DFT results

## orthorhombic Cd₂PbSTe₂ (Imm2), under biaxial strain of +1.5% in the (001) plane, other dimensions fixed
hybrid DFT (HSE06) results
calculated E_gap: 1.6 eV

## Y4Co2Sn5 (C2/m), +1% biaxial strain in the (010) plane
hybrid DFT (HSE06) results
calculated E_gap: 0.0 eV

## Ca2LaPt2PdCd3 (Amm2)
DFT (r2SCAN) results
average DOS within approximately ±0.2 eV of the Fermi level: 0.468 states/eV per atom

## tetragonal Ag₄Pt₅Rh (P4/mmm)
hybrid DFT (HSE06) results
average DOS within approximately ±0.2 eV of the Fermi level: 0.427 states/eV per atom

## VReFe4 (F-43m)
DFT (PBEsol) results
magnetic moment per atom: 0.6 Bohr magnetons per atom

## rhombohedral Ir₂MgSc₄ (R3̄m)
optB86b-vdW results
average DOS within approximately ±0.2 eV of the Fermi level: 0.872 states/eV per atom

## tetragonal Fe₃Ni₄W (I4/mmm), at 2 GPa
DFT (PBEsol) results
average DOS within approximately ±0.2 eV of the Fermi level: 0.972 states/eV per atom
spin polarisation of the electronic states near the Fermi level: -25.45 %
highest spin moment of any atom: 2.503 Bohr magnetons

## hexagonal Co₃Rh (P6̄m2)
PBEsol+SOC results
average DOS within approximately ±0.2 eV of the Fermi level: 1.112 states/eV per atom
highest spin moment of any atom: 1.735 Bohr magnetons
largest orbital moment magnitude on any atom: 0.086 Bohr magnetons

## orthorhombic CoPd (Pmma), (001) plane strained biaxially by +1.5%
SevenNet-l3i5 (machine-learned potential) results
E_strain: 4.439 meV per atom
avg. in-plane stress (+ = tension): 3.465 GPa

## orthorhombic GeSi₄ (Imm2)
CHGNet 0.3.0 (machine-learned potential) results
average volume per atom: 21 Å3/atom

## monoclinic C₇H₈S (P2₁), (010) plane strained biaxially by +2.4%
r²SCAN+D3(BJ) results
largest H–ligand distance in the first coordination shell: 1.348 Å
perpendicular strain ε_⊥ along the (010) normal: -2.774 %

## rhombohedral HfLu₂O₆Sr (R3̄), using the SrLa₂HfO₆ cell parameters
DFT (PBEsol) results
harmonic average of the effective mass of holes over crystal directions: 1.373 m_0
shear modulus (VRH average): 56.53 GPa
Young's modulus (Voigt–Reuss–Hill average): 139.1 GPa
elastic stiffness coefficient c11: 196.1 GPa
elastic stiffness coefficient c12: 59.38 GPa

## trigonal AlIn₃P₂Sb₂ (P3m1), (101̄0) plane strained biaxially by -0.5%
LAK results
average volume per atom: 30 Å3/atom

## Os4IrCoSi2 (P-4m2)
PBEsol+DMFT results
largest paramagnetic-state d-shell local moment at long times: 0.138 Bohr magnetons
largest instantaneous d-shell moment m_inst: 1.416 Bohr magnetons
quasiparticle mass enhancement: 1.084

## C4H12Br4FeP (F-43m)
r²SCAN+rVV10 results
magnetic moment per atom: 0.2 Bohr magnetons per atom

## trigonal Hg₃Mg₃Se₂Te₄ (P3m1)
DFT (r2SCAN) results
formation enthalpy: -0.7 eV atom⁻¹

## rhombohedral Ir₃Sn₄ (R3̄m)
DFT (LDA) results
remark: doubtful: it includes the strain energy of another functional's geometry
formation enthalpy: -0.1 eV atom⁻¹

## orthorhombic AlIn₇N₈ (Amm2)
PET-MAD-S 1.6 (machine-learned potential) results
frequency of the lowest Γ-point optical mode (negative values denote imaginary frequencies): 81.84 1/cm

## tetragonal CoMnSi (I4mm), using the MnCoGe cell parameters
LDA (VWN) results
average DOS within approximately ±0.2 eV of the Fermi level: 0.812 states/eV per atom
average v_F: 2.538 10⁵ m/s
spin polarisation of the electronic states near the Fermi level: 8.10 %
highest spin moment of any atom: 1.927 Bohr magnetons
lab value: unstrained CoMnSi (TiNiSi type, Pnma): ordered moment = 2.6 μB (for Mn)

## 4H-germanium
DFT (r2SCAN) results
average volume per atom: 23 Å3/atom
lab value: Ge (Fd-3m): volume = 22.63 Å³/atom (298 K, diffraction)

## Li3GaN2 (Ia-3), -3% biaxial strain in the (110) plane, other dimensions held
hybrid DFT (HSE06) results
calculated min. direct gap: 3.735 eV
harmonic average of the effective mass of holes over crystal directions: 0.714 m_0
lab value: unstrained Li3GaN2 (Ia-3): optical gap = 4.15 eV (optical absorbance)

## cubic Ir₃Pb₇ (Im3̄m)
DFT (r2SCAN) results
optical reflectance for 589 nm light: 55.10 %
n(589 nm): 4.018
extinction coefficient at 589 nm: 3.259
n(193 nm): 0.913
extinction coefficient at 193 nm: 2.376

## cubic sodium tantalate (Pm3̄m), using the NaUO₃ cell parameters
hybrid DFT (HSE06) results
remark: doubtful
electron effective mass: 0.48 m_0

## FrK2Au3Sb2 (R-3m), on the lattice of FrK2Ag3Sb2
hybrid DFT (HSE06) results
calculated E_gap: 1.5 eV